Computed values

Compound  Symmetry  Case  expt.  Theory  Result
Ga3BIn  Pm-3m, No. 221  -  -  MACE-MPA-0 (machine-learned potential)  ΔHf 0.32 eV/atom
FeNiB2  P21/c, No. 14  -  -  r²SCAN  magnetization M 0.39 μ_B/atom
Li3AuBr4  I4/mmm  on the lattice of Li3AuCl4  -  GGA-PBE  ⟨dNN⟩ 2.590 Å; average Br-site bond length (first coordination sphere) 2.645 Å
GaAlNAs  R3m  -  -  DFT-LDA  ΔHf -0.39 eV/atom
SrPb3  Pm-3m, No. 221  -  -  SCAN  density of electronic states g(E) within roughly 0.4 eV on either side of the Fermi level 0.460 states/eV per atom
BC2O  Pmm2  -  -  SevenNet-l3i5 (machine-learned potential)  V/N 9.6 Å³/atom
YCo2Si  P63/mmc, No. 194  -  -  GGA-PBE  ΔHf -0.59 eV/atom
In3GaAl2N6  P3m1, No. 156  biaxial ε∥ = +2.4%, (11-20) plane  -  GGA-PBEsol  out-of-plane strain ε⊥ for the (11-20) orientation -1.666 %
BiSbTe3  C2/m, No. 12  -  -  HSE  calculated E_gap 0.48 eV
Mg2GeSiN4  Pc  +2.4% uniaxial strain along [100]  -  GGA-PBEsol  V/N 11.4 Å³/atom
InBNSb  P3m1, No. 156  -  -  GGA-PBEsol  V/N 17.1 Å³/atom
ordered PbZr0.5Hf0.5O3  P4mm, No. 99  -  -  GGA-PBEsol  V/N 14.2 Å³/atom
K4ZnP2  C2221, No. 20  under biaxial strain of +4.5% in the (001) plane, other dimensions fixed  -  DFT-LDA  effective mass of electrons 0.23 m_e
Y2O3  R-3c, No. 167  -  Y2O3 (Ia-3): volume = 14.91 Å³/atom (diffraction)  PET-MAD-S 1.6 (machine-learned potential)  V/N 14.6 Å³/atom
CrPSe4  -  sheet, +6% biaxial strain in its plane  -  HSE  calculated E_gap 1.35 eV
Sr2Ti2O3Se3  Cmmm, No. 65  pressurized to 6 GPa  -  LAK  calculated E_gap 0.40 eV
Ti3Ta3C4N2  P4mm  -  -  PET-OMat-S (machine-learned potential)  lowest optical phonon frequency at Γ (imaginary shown as negative) 81.18 cm-1
ReGa2  P63/mmc, No. 194  -  -  GGA-PBEsol  ΔHf 0.33 eV/atom
CaPrCrO4  Cmc21, No. 36  -  -  PBE+U  lattice parameter along the a axis 5.435 Å; b-axis lattice constant 11.99 Å; lattice parameter c 5.614 Å
ordered Mg0.5Zn0.5Te  Cm, No. 8  -  -  GGA-PBE  V/N 31.8 Å³/atom
CoAuTl3  P3m1, No. 156  -  -  MACE-MPA-0 (machine-learned potential)  lowest optical phonon frequency at Γ (imaginary shown as negative) 34.85 cm-1
Na6TiCr2F18  P321  -  -  PBE+U  magnetization M 0.15 μ_B/atom
TbAs  I4/mmm  -  TbAs (rock salt): ordered moment = 7.7 μB (for Tb)  GGA-PBE  largest single-site spin moment (m_max) 5.750 μ_B
LaAlO3  Imma, No. 74  biaxial ε∥ = +2.4%, (001) plane  unstrained LaAlO3 (perovskite, R-3c): band gap = 5.6 eV  GGA-PBE  calculated smallest direct gap 3.933 eV